Q: What does LDA give for ZrRuSiN [R3m, #160]?
A: The lowest optical phonon at the zone centre (negative if imaginary) is 107.4 cm⁻¹.

Q: What does PET-MAD-S 1.6 (machine-learned potential) give for vanadium(IV) carbide [P6₃/mmc, #194] (initially NiAs-type)?
A: The volume is 9.1 Å³ per atom.
In the lab, VC (Fm-3m) shows a volume of 9.14 Å³/atom (diffraction).

Q: What does PET-OMat-S (machine-learned potential) give for Cr₂PBr₂I [Pmm2, #25] (remark: doubtful: it includes the strain energy of another functional's geometry)?
A: The formation energy is -0.37 eV per atom.

Task: estimate the PBEsol result for CaCu5-type LaCu₅ [P6/mmm, #191].
Answer: formation energy -0.13 eV per atom
As measured, LaCu5 (P6/mmm) has a formation enthalpy of -75.7 kJ/mol, or -0.131 eV/atom (298 K).

Q: What does PBEsol give for Sn₃Si₇ [R3m, #160] ((0001) plane strained biaxially by -2.4%)?
A: The volume is 23.2 Å³ per atom.

Task: estimate the MACE-MPA-0 (machine-learned potential) result for HfSnNO [R3m, #160].
Answer: lowest optical phonon at the zone centre (negative if imaginary) -67.16 cm⁻¹

Q: What does PBEsol give for Sr₂SnTiO₆ [P4/mmm, #123]?
A: The formation energy is -2.79 eV per atom.

Task: estimate the LDA result for Cs₄TiGeCl₁₂ [R3̄m, #166] (remark: doubtful).
Answer: electron effective mass 1.78 electron masses

Q: What does MACE-MPA-0 (machine-learned potential) give for Li₂ZnSnS₄ [I4̄2m, #121]?
A: The lowest optical phonon at the zone centre (negative if imaginary) is 92.66 cm⁻¹.

Task: estimate the PBE result for zinc telluride [F4̄3m, #216] ((111) plane strained biaxially by +1%).
Answer: lowest optical phonon at the zone centre (negative if imaginary) 162.5 cm⁻¹

Q: What does LDA give for TiRu₂Al [P4/mmm, #123] (+3% uniaxial strain parallel to [001])?
A: The volume is 13.6 Å³ per atom.

Q: What does LDA give for NaH [Fm-3m] (-1% biaxial strain in the (001) plane)?
A: The static dielectric constant is 8.8.

Task: estimate the HSE06 result for a sheet of BiSb3Te6 (+0.5% biaxial strain in its plane).
Answer: theoretical band gap 1.08 eV

Q: What does PBEsol give for Pb3HfTi2O9 [P4mm]?
A: The theoretical smallest direct gap is 2.729 eV.

Q: What does PW91 give for RhCoAl₂ [C2/m, #12] (remark: not the ground state)?
A: The density of states within about 0.2 eV of the Fermi level is 0.723 states/eV per atom, the mean Fermi velocity is 3.645 10⁵ m/s, the spin polarisation near the Fermi level is -26.08 % and the largest spin moment on one atom is 0.881 μB.

Task: estimate the r²SCAN result for Zn₅S₂Se₂Te [I4̄m2, #119].
Answer: theoretical band gap 1.67 eV

Task: estimate the PBE result for B₃Al₃P₅As [Pmm2, #25].
Answer: hole mass (harmonic mean over directions) 0.307 m_e

Task: estimate the SevenNet-0 (machine-learned potential) result for In₂GeS [R3m, #160].
Answer: bulk modulus 37 GPa

Q: What does PBEsol give for HfTiV₂O₈ [Cm, #8]?
A: The volume is 11.8 Å³ per atom.

Q: What does PET-OMAD-S (machine-learned potential) give for InAl2P2As [Imm2]?
A: The bulk modulus is 72 GPa.

Q: What does PBEsol give for CoPd₃ [P4/mmm, #123] (at 4 GPa)?
A: The lattice constant a is 3.102 Å, the lattice constant c is 5.641 Å, the density is 11.57 g/cm³, the mean distance to the nearest neighbour is 2.584 Å and the shortest distance from Pd to another atom is 2.558 Å.

Task: estimate the MACE-MPA-0 (machine-learned potential) result for Mg₄SeTe₃ [I4̄2m, #121].
Answer: volume 32.2 Å³ per atom

Task: estimate the PBEsol result for Li₂VGaO₄ [P2/m, #10].
Answer: density of states within about 0.2 eV of the Fermi level 0.350 states/eV per atom, spin polarisation near the Fermi level 100 % and largest spin moment on one atom 1.801 μB

Q: What does HSE06@PBE give for Cd₂Zn₆SeS₅Te₂ [Cmm2, #35]?
A: The theoretical smallest direct gap is 1.679 eV.